r2SCAN run on CaScO2 [R-3m] finished: cell volume per atom = 12.1 Å^3/atom
HSE06 run on AuVO4 [P21/m] finished: calculated bandgap = 2.35 eV
r2SCAN run on MnFe2B [Pnma], (001) surface finished: γ_surf = 2.60 J m⁻²
band alignment (HSE06, as a correction to r²SCAN) run on CsPr2Te2I3(010) [Cmcm], against: GaAs (remark: 4f levels left out) finished: conduction-band discontinuity ΔEC with respect to GaAs (HSE06 hybrid functional) = 1.09 eV, HSE06 hole injection barrier from GaAs = 0.19 eV, barrier height min(Φe, Φh) from GaAs at the HSE06 level = 0.19 eV
r2SCAN run on Ca3NiP2 [Pnma] finished: ΔEf = -1.08 eV per atom
r2SCAN run on Cr2(CN2)3 [R-3c] finished: net spin moment = 0.55 μB per atom
r2SCAN run on HgZr4N3 [R-3m] finished: shear modulus μ = 95 GPa, Young's modulus E = 243 GPa
r²SCAN+rVV10 run on CuAu2NbSe4(100) [P-42m] finished: VBM depth below vacuum = 4.84 eV
r²SCAN+rVV10 run on Ca2Sn [Pnma] finished: ΔEf = -0.78 eV per atom
r²SCAN+rVV10 run on Mo2Se3S4(113) [C2] (remark: may be polar) finished: γ_surf = 0.58 J m⁻²
r2SCAN run on Pt2GeSi [P21] finished: ΔEf = -0.41 eV per atom
r²SCAN+rVV10 run on La6SnTe7 [R3] finished: cell volume per atom = 32.3 Å^3/atom
r²SCAN+U run on WAs2O7 [C2] finished: cell volume per atom = 14.7 Å^3/atom
r2SCAN run on NaGaSi2O6 [I41/a] finished: bulk elastic modulus = 54 GPa [measured: NaGaSi2O6 (clinopyroxene, C2/c): bulk modulus = 122 GPa (300 K)]
r2SCAN run on KGd3MgHfO8 [P-421m] finished: bulk elastic modulus = 113 GPa
r2SCAN run on SrZrSe3 [Pnma], (101) surface finished: γ_surf = 0.30 J m⁻²
r2SCAN run on GaAs [P42/mnm] finished: cell volume per atom = 24.0 Å^3/atom [measured: GaAs (F-43m): volume = 22.59 Å³/atom (diffraction)]
r2SCAN run on Sc10Ru2Sn5 [Cm], interstitial N atom (N_i) finished: E_bind (single N interstitial) = 2.83 eV, V(host + one N atom) − V(host) = -4.6 Å³, change in total cell magnetisation on addition of one nitrogen atom = 0.00 Bohr magnetons
r2SCAN run on CsZr18Se4S12 [Cmmm] finished: calculated bandgap = 0.00 eV
r2SCAN run on Sc2Os [Pnma] finished: mass density = 7.94 g/cm3, energy relative to competing phases = 93 meV atom⁻¹, cohesive energy = 5.74 eV per atom, total density of states (TDOS) at EF = 0.37 per eV per atom
r2SCAN run on CoNi3Pt2 [Pm] finished: net spin moment = 0.84 μB per atom
r2SCAN run on Hf4Zr12C15 [Im-3m] finished: cell volume per atom = 13.3 Å^3/atom
r²SCAN+rVV10 run on AcTaO4 [Pnma] finished: cell volume per atom = 14.3 Å^3/atom
r2SCAN run on GeAs [I4mm] finished: shear modulus μ = 43 GPa, Young's modulus E = 108 GPa
r2SCAN run on NaLiTeS3(012) [P21/c] finished: γ_surf = 0.24 J m⁻²
r2SCAN run on Y6Nb3C8 [P-31m], interstitial H atom (H_i) finished: E_bind (single H interstitial) = 1.41 eV, V(host + one H atom) − V(host) = -1.3 Å³, change in total cell magnetisation on addition of one hydrogen atom = -0.90 Bohr magnetons
r2SCAN run on Ca2Zr3O8 [P-1] finished: net spin moment = 0.00 μB per atom
r²SCAN+rVV10 run on Hf2Pd12Cu2I3 [P-4m2] finished: cell volume per atom = 18.6 Å^3/atom
r²SCAN+rVV10 run on CuTe2O4I [Pca21] finished: bulk elastic modulus = 25 GPa
RPA, on RPBE's structures run on NiIrSb2(10-10) [P-3m1], sites: 1 finished: RPA adsorption energy of H = -0.41 eV
r2SCAN run on Mg2Nb2C [P-3m1] finished: ΔEf = -0.29 eV per atom
HSE06 run on Ag3Sn2Si3P6 [I-43m] finished: calculated bandgap = 0.47 eV